D019 MgCd3 (P63/mmc): calculated and measured properties

Lattice constant c
- calculated, PBEsol: 4.998 Å
- calculated, PBE: 5.121 Å
- expt.: 5.045 Å (DO19)
- expt.: 5.05 Å (DO19)

C13
- calculated, r2SCAN: 47.2 GPa
- expt.: 29.7 GPa

Electron-phonon coupling
- calculated, linear response in r2SCAN: 0.36
- calculated, linear response in PBEsol: 0.36
- expt.: 0.33 (ordered hcp, approximate, from point-contact EPI function, point-contact spectroscopy)

C33
- calculated, r2SCAN: 81.7 GPa
- expt.: 50 GPa

Shear modulus
- calculated, r2SCAN: 17 GPa
- calculated, r2SCAN+rVV10: 18.6 GPa
- expt.: 11 GPa (Voigt average from measured stiffnesses)

Volume
- calculated, PBEsol: 19.89 Å³/atom
- calculated, r2SCAN+SOC: 21 Å³/atom
- calculated, PBE+D3(BJ): 20.43 Å³/atom
- calculated, r2SCAN: 20.95 Å³/atom
- calculated, PBE: 21.83 Å³/atom
- calculated, r2SCAN+rVV10: 20.61 Å³/atom
- calculated, MS2: 20.5 Å³/atom
- calculated, PET-OMat-S (machine-learned potential): 22.02 Å³/atom
- expt.: 21.22 Å³/atom (diffraction)